First-principles data

Calculations on LaYCr2O8 in I-4m2 with HSE06 yield a calculated band gap of 2.07 eV. Calculations on Sb1 Ti2 in #139 with r²SCAN yield a mass per unit volume of 6.35 g/cm^3. Calculations on C1 Si3 Y5 in #193 with r²SCAN yield an interband imaginary permittivity ε″ at 3 eV of 12 and an interband imaginary permittivity ε″ at 5 eV of 9.4. Measurements on K2Ce(PO4)2 (P21/c) find a band gap of 2.46 eV (optical absorption). Calculations on K2Ce(PO4)2 in I41/amd with HSE06 yield a calculated band gap of 3.16 eV. With r²SCAN, we obtain for Fe2 Ge2 La2 N1 in #12 an elastic stiffness C11 of 192 GPa, an elastic stiffness C12 of 38.2 GPa, an elastic stiffness C13 of 37.4 GPa, an elastic stiffness C22 of 159 GPa, an elastic stiffness C23 of 81.1 GPa and an elastic stiffness C33 of 118 GPa. Calculations on Mg1 Ni9 V2 in #123 with r²SCAN yield a reflectance at a wavelength of 450 nm of 69 %, a reflectance at a wavelength of 550 nm of 70 %, a reflectance at a wavelength of 633 nm of 70 % and a reflectance at a wavelength of 650 nm of 70 %. Calculations on Co4 Fe3 Ir1 in #123 with r²SCAN yield a plasma frequency of 5.87 eV, a r.m.s. Fermi speed of 4.76 ×10⁵ m/s, a ρλ of 8.87 ×10⁻¹⁶ Ω m², a minimum plasma energy ħω_p of 5.80 eV, a highest plasma frequency ω_p in any direction of 6.01 eV and a figure of merit ρλ along the optimal transport axis of 8.59 ×10⁻¹⁶ Ω m². Calculations on Br2 H1 K3 in #164 with r2SCAN+rVV10 yield an in-plane (ab) hole effective mass of 4.6 m_e. With r2SCAN+rVV10, we obtain for Eu1 H1 I1 in #129 an electron DOS effective mass of 0.54 m_e, a N_c at 300 K of 1e+19 per cm³, a spacing of the two lowest conduction bands in the spin channel of the CBM of 0.00 eV, a spin splitting between the conduction band edges of 0.44 eV, an effective hole mass of 30 m_e and an effective hole mass for density of states calculations of 29 m_e. Calculations on Mn1 Pt4 in #87 with r²SCAN yield a plasma frequency of 2.85 eV, a r.m.s. Fermi speed of 2.01 ×10⁵ m/s, a ρλ of 15.5 ×10⁻¹⁶ Ω m², a minimum plasma energy ħω_p of 2.73 eV, a highest plasma frequency ω_p in any direction of 2.91 eV and a figure of merit ρλ along the optimal transport axis of 14.7 ×10⁻¹⁶ Ω m². With r2SCAN+rVV10, we obtain for SiSe2 in P21/c a band gap pressure coefficient of -92.9 meV/GPa, a calculated slope of E_g versus the natural logarithm of volume of 1.36 eV, a calculated rate of change of the minimum vertical gap with the natural logarithm of volume of 1.42 eV and a bulk modulus of elasticity of 14.6 GPa. Calculations on Fe1 Na1 O2 in #33 with r2SCAN+U yield an electron band mass of 16.00 m_e. Calculations on C1 Fe1 Mn2 Zn1 in #123 with r²SCAN yield a (ρλ)_max (worst transport axis) of 25.8 ×10⁻¹⁶ Ω m². With r²SCAN, we obtain for Er5Si3C in P63/mcm an interband imaginary permittivity ε″ at 0.5 eV of 29, an interband imaginary permittivity ε″ at 0.75 eV of 17, an interband imaginary permittivity ε″ at 1 eV of 25, an interband imaginary permittivity ε″ at 1.25 eV of 27, an interband imaginary permittivity ε″ at 1.5 eV of 16 and an interband imaginary permittivity ε″ at 2 eV of 14. Calculations on Co3 Sr2 in #164 with r2SCAN+rVV10 yield an electronic DOS at the Fermi energy of 0.60 per eV per atom. Calculations on C30H24CoN4O14 in #2 with r2SCAN+rVV10 yield an energy above the convex hull of 290 meV atom⁻¹, a cohesive energy (E_coh) of 5.14 eV/atom and a mass per unit volume of 1.78 g/cm^3.